| compound | symmetry | system | theory | remark | result | measured |
|---|---|---|---|---|---|---|
| InGa2N2As | Imm2 | +1.5% biaxial strain in the (001) plane | r2SCAN meta-GGA | - | distance from arsenic to the furthest atom in its first coordination sphere 2.556 Å; perpendicular strain ε_⊥ along the (001) normal -1.979 % | - |
| K2Li2TeSe | Pmc21 | - | GGA-PBEsol | - | static relative permittivity 10.3 | - |
| Mg4ZnO5 | I4/mmm, #139 | +2.4% biaxial strain parallel to (001) | rigid-ion Morse (force field) | - | cell volume per atom 9.7 Å3/atom | - |
| NaLi2WO3F3 | R3, #146 | - | GW (G0W0 from PBE) | - | calculated energy gap 7.70 eV | - |
| Hf2RuAl3 | R-3m, #166 | - | HISS | - | cell volume per atom 16.6 Å3/atom | - |
| TaNbTiSi6 | P2, #3 | - | GGA-PBEsol | - | calculated energy gap 0.00 eV | - |
| BaRhO6I | P312, #149 | - | r2SCAN+D3(BJ) | without LO-TO splitting | highest-frequency Γ mode without LO–TO splitting 669 cm⁻¹ | - |
| CoCu2 | P-3m1, #164 | - | OFR2 | - | net magnetization 0.52 Bohr magnetons per atom | - |
| Au4SbPBi2 | I-4, #82 | - | HSE06 hybrid DFT | - | density of electronic states g(E) within roughly 0.2 eV on either side of the Fermi level 0.373 states/eV per atom | - |
| RbKAuP | Ama2, #40 | - | DD-r2SCANH+SOC | - | calculated min. direct gap 1.870 eV | - |
| CaMgZn | I4mm, #107 | - | DFT-LDA | - | E_form -0.15 eV atom⁻¹ | - |
| KRbZrClI3Br2 | P1, #1 | - | GGA-PBEsol | - | transverse elastic wave velocity in the polycrystal 1.061 km s⁻¹; elastic Debye temperature θ_D 106.4 K | - |
| CuTaN2 (copper tantalum nitride) | P4/mmm, #123 | - | GGA-PBEsol | - | E_form -0.39 eV atom⁻¹ | - |
| La3GaC | Pm-3m | - | HSE03 | - | cell volume per atom 28.1 Å3/atom | - |
| In2Al3P3As2 | R3m, #160 | - | GGA-PBEsol | - | calculated min. direct gap 0.991 eV | - |
| Ga2PAs | R-3m | - | N12-SX | - | calculated energy gap 1.30 eV | Ga2PAs (alloy, F-43m): band gap = 2.0 eV (300 K) |
| MoSi2-type Ti2Pd | I4/mmm | -1.5% uniaxial strain along [100] | MS1 | - | density of electronic states g(E) within roughly 0.2 eV on either side of the Fermi level 0.600 states/eV per atom; avg. Fermi velocity v_F 4.410 10⁵ m/s; elastic strain energy 1.625 meV atom⁻¹; tension-positive uniaxial stress -2.325 GPa | - |
| RbAuC2 | P4/mmm | - | r2SCAN meta-GGA | - | cell volume per atom 26.2 Å3/atom | - |
| KYTe2 | P-3m1, #164 | - | GGA-PBEsol | without LO-TO splitting | highest-frequency Γ mode without LO–TO splitting 189 cm⁻¹ | - |
| ScBrI2 | P21/m | - | GGA-PBEsol | - | static relative permittivity 8.2 | - |
| Na2HgBrCl3 | Amm2 | - | GGA-PBEsol | - | max. Γ phonon freq. (computed cell) 197.5 cm⁻¹; mixing enthalpy with respect to Cmmm Na2HgBr4 and Cmmm Na2HgCl4 -8.030 meV atom⁻¹ | - |
| Y2TiAl9 | P-3m1, #164 | - | DFT-LDA | - | E_form -0.43 eV atom⁻¹ | - |
| Rb2V2BrCl5 | Amm2, #38 | - | GGA-PBEsol | not the ground state; doubtful | net magnetization 0.45 Bohr magnetons per atom | - |
| LiRhAl2 | Fm-3m, #225 | - | r2SCAN meta-GGA | - | room-temperature resistivity 8.7 uOhm cm | - |
| BaAg2SiS4 | I222, #23 | - | GGA-PBEsol | - | calculated min. direct gap 1.058 eV | BaAg2SiS4 (I-42m): smallest direct gap = 2.7 eV (powder, diffuse reflectance) |
| Cs2K2Na3LiTe4 | Fmm2, #42 | - | GGA-PBEsol | - | E_form -1.00 eV atom⁻¹ | - |
| SrAg2GeS3Se | P1, #1 | - | r2SCAN meta-GGA | - | effective mass of electrons 0.25 m_e | - |
| AuCu2SiS4 | I-42m, #121 | - | GGA-PBEsol | - | cell volume per atom 18.1 Å3/atom | - |
| Ag2Te2S | C2/m, #12 | - | optB86b-vdW | doubtful: it includes the strain energy of another functional's geometry | E_form 0.02 eV atom⁻¹ | - |
| HfZrTiS6 | Cm, #8 | - | MACE-MPA-0+D3(BJ) (machine-learned potential) | - | cell volume per atom 21.0 Å3/atom | - |
| NaScPb2O6 | R3, #146 | -0.5% biaxial strain parallel to (10-10) | r2SCAN meta-GGA | without LO-TO splitting | highest-frequency Γ mode without LO–TO splitting 592 cm⁻¹ | - |
| W3Mo | Pm-3n, #223 | - | LDA (VWN) | doubtful | density of electronic states g(E) within roughly 0.2 eV on either side of the Fermi level 0.444 states/eV per atom | - |